Crystal & Symmetry & System & Functional & Maximum atom-resolved spin moment [μB] & Strain-induced change in total energy [meV/atom] & Shear stress τ [GPa] & experimental value \\
\hline
hexagonal cesium manganese triiodide (CsMnI3) & P6_3/mmc & +3.6% [1-100]/[0001] shear strain & LDA & 4.202 & 0.725 & 0.195 & unstrained CsMnI3 (P63/mmc): ordered moment = 3.7 μB (for Mn, at a low temperature, by neutron scattering) \\